Simulation summary

According to DFT (PBEsol), monoclinic Al1 As3 Bi1 Ga3 (Pm) has an average Bi-site bond length (4 nearest neighbors) of 2.647 angstrom. At the MACE-MPA-0 (machine-learned potential) level, BaAl2TiO6 (P4/mmm) (remark: without LO-TO splitting) shows a highest-frequency Γ mode without LO–TO splitting of 895 cm⁻¹. At the GW (G₀W₀@PBE) level, rhombohedral Bi1 K1 Te2 (R-3m) (+1.6% equibiaxial strain in (0001)) shows a calculated E_gap of 1.51 eV. According to vdW-DF-C09, Mo4HgPb (C2/m) (at 6 GPa) has an atomic volume of 16.8 Å3/atom. At the DFT-LDA level, rhombohedral N7 Nb1 Ti4 Zr2 (R-3m) (+1.5% equibiaxial strain in (0001)) shows an electronic density of states near the Fermi level (within about 0.4 eV) of 0.408 states/eV per atom. At the DFT-LDA level, rhombohedral Bi2 Ga1 O6 Sc1 (R-3) (-3% equibiaxial strain in (0001)) shows a hole effective mass (harmonic mean over directions) of 1.532 m0. According to SevenNet-0 (machine-learned potential), orthorhombic Mo1 O8 Ta1 V2 (Cmmm) (remark: without LO-TO splitting) has a highest-frequency Γ mode without LO–TO splitting of 673 cm⁻¹. At the HSE06 hybrid DFT level, cubic Ba1 K1 Nb1 O6 Zr1 (F-43m) shows a calculated E_gap of 3.68 eV. According to PBE0@PBE, orthorhombic CsSrBr3 (cesium strontium bromide) (Pnma) (+3% equibiaxial strain in (001)) has a calculated smallest valence-to-conduction band gap at the same k-point of 6.264 eV. According to PBE+U, rhombohedral Mn3TeO6 (trimanganese tellurate) (R-3) has an atomic volume of 12.6 Å3/atom. In experiments on it, the volume is 12.11 Å³/atom (293 K, diffraction). According to TPSS, W3Pt2Al4 (C222) has an electronic density of states near the Fermi level (within about 0.2 eV) of 0.706 states/eV per atom. At the DFT (PBE) level, B20 nickel monosilicide (uniaxial strain ε = +3% along [110]) (remark: doubtful) shows a largest Si–ligand distance in the first coordination shell of 2.480 angstrom. At the r2SCAN meta-GGA level, D03 Cu3Al (Fm-3m) shows a bulk modulus B0 of 152 GPa. At the r2SCAN meta-GGA level, monoclinic Ge2 S5 Sb2 (Cm) (under uniaxial strain of +1.6% in the [001] direction, other dimensions fixed) (remark: doubtful: the cells may differ in a second way, such as a distortion that only some of them made, so their differences needn't come from the stated change) shows a mean NN distance of 2.459 angstrom, a d_min(Ge–first shell) of 2.354 angstrom and a largest Ge–ligand distance in the first coordination shell of 3.309 angstrom. According to DFT (PBEsol), HfZrSi2O8 (I-4m2) has an atomic volume of 10.9 Å3/atom. At the DFT (PBE) level, Sn2GeSi3N8 (C2) (-1.6% biaxial strain in the (001) plane) shows an atomic volume of 11.5 Å3/atom. At the DFT (PBE) level, orthorhombic Ta2O5 (ditantalum pentoxide) (Cmmm) (initial space group Cmmm) shows an atomic volume of 13.8 Å3/atom. Experimentally, Ta2O5 (Pmmm) has a volume of 12.73 Å³/atom (diffraction). According to rev-vdW-DF2, GeBi2Te4 (I-4m2) (remark: doubtful: it includes the strain energy of another functional's geometry) has an enthalpy of formation of -0.06 eV atom⁻¹. When GeBi2Te4 (R-3m) is measured, the formation enthalpy is -149.8 kJ/mol (powder, 298 K, EMF of concentration cells). According to PBE+U, monoclinic Li2 Mn1 O8 P2 (C2/c) has an atomic volume of 11.7 Å3/atom. According to SevenNet-l3i5 (machine-learned potential), orthorhombic Co3 Ni2 Si10 (Immm) (-1.5% equibiaxial strain in (001)) has an atomic volume of 12.8 Å3/atom. According to DFT (PBEsol), tetragonal C1 Fe1 O2 Sr1 (P4/mmm) has an atomic volume of 11.5 Å3/atom. According to r2SCAN meta-GGA, NiAs-type chromium(II) telluride (P63/mmc) (-1% equibiaxial strain in (0001)) has a magnetization M of 1.93 μ_B/atom. As measured, unstrained CrTe (P63/mmc) has a saturation moment per atom of 1.065 μB (10 K, magnetisation against field). At the PBE+D3(BJ) level, trigonal Hf1 S3 Te1 W1 (P3m1) (at a pressure of 0.5 GPa) shows an atomic volume of 20.6 Å3/atom. At the DFT (PBEsol) level, W3Mo2C5 (Cm) (+1.5% biaxial strain in the (100) plane, other dimensions held) shows an electronic density of states near the Fermi level (within about 0.2 eV) of 0.179 states/eV per atom, a ΔE vs. the undeformed cell of 13.20 meV per atom and an average in-plane stress (tensile positive) of 13.56 GPa. At the vdW-DF-cx level, orthorhombic C1 N1 Ti2 (Imm2) (remark: doubtful: it includes the strain energy of another functional's geometry) shows an enthalpy of formation of -0.94 eV atom⁻¹. At the GLLB-SC level, pyrite-type RuS2 (Pa-3) (at 6 GPa) shows a calculated smallest valence-to-conduction band gap at the same k-point of 2.154 eV. Measurements on RuS2 (Pa-3) at ambient pressure find a smallest direct gap of 1.85 eV. At the TPSS level, ScPb2BiO6 (Fm-3m) shows a calculated E_gap of 2.17 eV. At the DFT (PBE) level, orthorhombic Ir2 O8 Ru1 Ti1 (Pmmm) shows a wavenumber of the lowest-lying optical phonon at the Brillouin zone centre (negative if imaginary) of -135.9 cm⁻¹. According to GW (G₀W₀@PBE), monoclinic O8 Si1 Ti3 (C2/m) has a calculated E_gap of 2.82 eV. According to DFT (PBE), rhombohedral Al3 O6 Sc1 (R3) (uniaxial strain ε = +1.2% along [0001]) has a calculated E_gap of 5.25 eV. At the PBE+D3 level, monoclinic Ge4 N4 O1 S1 (Cm) (under uniaxial strain of +2% in the [010] direction, other dimensions fixed) shows a calculated E_gap of 2.60 eV. According to DFT-LDA, monoclinic Al3 S1 Se2 (Cm) has a hole effective mass (harmonic mean over directions) of 0.440 m0.